* InGa4N5 in R3m: PET-OMAD-S (machine-learned potential) enthalpy of formation -0.44 eV per atom
* monoclinic NbWTi2O8 in Pm, No. 6, (001) in-plane biaxial strain of -1.5%: DFT (r2SCAN) first-shell W bond distance (max.) 2.039 Å, ε⊥ (normal to the (001) plane) 1.789 %
* monoclinic PtPdTe4 in P21/c, No. 14, uniaxial strain ε = -2.4% along [001]: DFT (PBEsol) volume 23.6 Å^3/atom
* rhombohedral Pb6ZnSe7 in R-3m, No. 166: DFT (PBEsol) computed bandgap energy 0.00 eV
* rhombohedral yttrium orthoaluminate (YAlO3) in R-3c, No. 167, [0001], [1-100] shear strain component = +1.12%: PET-OMat-S (machine-learned potential) elastic strain energy 0.436 meV atom⁻¹, shearing stress (τ) 1.217 GPa
* NiAgAl3 in P3m1: SevenNet-l3i5 (machine-learned potential) (remark: without LO-TO splitting) ω_max(Γ) 348 cm^-1
* Ta2Mo3Co3 in Amm2, at 10 GPa: DFT (PBEsol) electronic density of states near the Fermi level (within about 0.2 eV) 1.213 states/eV per atom
* tetragonal Ba2SnNbO6 in P4/mmm, No. 123: SevenNet-l3i5 (machine-learned potential) bulk elastic modulus 114 GPa
* cubic Cs2LiBiBr6 in Fm-3m, No. 225, uniaxial strain ε = -1% along [111]: GLLB-SC hole eff. mass (directional harmonic avg.) 1.547 m_0
* wurtzite indium arsenide: revPBE computed bandgap energy 0.00 eV; vs experimental value: InAs (wurtzite, P63mc): band gap 0.48 eV (nanostructure, 10 K, polarized photocurrent spectroscopy)
* molybdenum trioxide (MoO3), 2D slab, biaxially strained in plane by -1%: WC elastic strain energy 1.995 meV atom⁻¹, mean in-plane 2D stress (positive = tensile) -1.957 N/m
* rhombohedral MoSiC2 in R3m, No. 160: PET-MAD-S 1.6 (machine-learned potential) enthalpy of formation 0.19 eV per atom
* Hf5NbCN5 in P3m1, at 16 GPa: DFT (PBE) unit cell dimension a 3.160 Å, unit cell dimension c 15.41 Å, theoretical density 13.30 g/cc, avg. NN distance rNN 2.223 Å, minimum first-shell coordination distance d_min of Nb 2.215 Å, first-shell Nb bond distance (max.) 2.218 Å
* aluminum nitride (AlN), uniaxial strain ε = -4.5% along [11-20]: DFT (PBE) volume 10.4 Å^3/atom; vs experimental value: unstrained AlN (P63mc): volume 10.43 Å³/atom (diffraction)
* monoclinic InAlSb2 in Cm, No. 8, uniaxial strain ε = -1% along [010]: DFT (PBEsol) first-shell Sb bond distance (max.) 3.083 Å, mean strain normal to the load axis 0.370 %
* YNbN2S in P-6m2, +1% uniaxial strain along [0001], other dimensions held: PBE0@PBE computed bandgap energy 1.76 eV
* α-quartz silica in P3221, No. 154, uniaxial [0001] strain of +2.4%, laterally clamped: non-SCC DFTB (tight binding) elastic strain energy 1.523 meV atom⁻¹, σ (uniaxial, tension positive) 1.629 GPa
* NbTi3O8 in C2/m, +2.4% uniaxial strain along [100]: DFT (PBE) unit cell dimension a 9.639 Å, unit-cell edge length b 5.962 Å, unit cell dimension c 4.640 Å, theoretical density 4.540 g/cc, avg. NN distance rNN 1.983 Å, minimum first-shell coordination distance d_min of Nb 2.001 Å
* orthorhombic SiGe in Pmna, No. 53, (001) in-plane biaxial strain of -1%: DFT (PBEsol) elastic strain energy 2.079 meV atom⁻¹, mean in-plane stress (negative in compression) -1.543 GPa
* rock-salt lithium chloride, (110) in-plane biaxial strain of +3%: DFT (r2SCAN) computed minimum vertical band gap 6.882 eV; vs experimental value: unstrained LiCl (rock salt, Fm-3m): band gap 9.4 eV (mostly low-temperature values)
* monoclinic CdFe2Al2O7 in C2/c, No. 15: PBE+U largest local magnetic moment (spin contribution) 4.200 μB
* magnesite (MgCO3) in R-3c, +3.6% uniaxial strain along [11-20], other dimensions held: DFT (PBE) lowest zone-center optical phonon frequency (negative if imaginary) 183.3 cm^-1, mean high-frequency relative permittivity 2.731, n_avg (long-wavelength limit, mean over directions) 1.653; vs experimental value: unstrained MgCO3 (magnesite, R-3c): refractive index 1.65 (orientation-averaged, visible, relative to air)
* rhombohedral TlBPAs in R3m, No. 160, (11-20) in-plane biaxial strain of -3%: DFT (PBE) D(EF) 0.106 states/eV per atom, mean in-plane stress (negative in compression) -4.248 GPa
* orthorhombic GeZr2TiO8 in C222, No. 21: DFT (PBEsol) volume 12.6 Å^3/atom
* LiSrNb2O6 in Cmmm: DFT (PBE) enthalpy of formation -2.70 eV per atom
* trigonal SnGe3 in P3m1, No. 156, (0001) in-plane biaxial strain of +0.8%: PBEsol+SOC volume 26.3 Å^3/atom
* MgS in P63mc, at 12 GPa: HSEsol computed minimum vertical band gap 5.147 eV
* LiNbO3-type manganese metastannate, (0001) in-plane biaxial strain of -4.5%: DFT (PBEsol) (remark: doubtful) electronic density of states near the Fermi level (within about 0.2 eV) 0.132 states/eV per atom
* HgBr2 in P42/nmc, -2% biaxial strain in the (001) plane: r2SCAN+D3(BJ) volume 32.8 Å^3/atom; vs experimental value: unstrained HgBr2 (Cmc21): volume 32.73 Å³/atom (diffraction)
* monoclinic Mo4S4SeTe3 in Pm, No. 6: PBE+D3(BJ) enthalpy of formation -0.67 eV per atom
* hexagonal TiHfSi in P63/mmc, No. 194, (0001) in-plane biaxial strain of +1.2%: DFT-LDA (remark: doubtful) electronic density of states near the Fermi level (within about 0.2 eV) 0.382 states/eV per atom
* tetragonal Ba3Ge2 in P43212, No. 96: DFT (PBEsol) (remark: without LO-TO splitting) ω_max(Γ) 191 cm^-1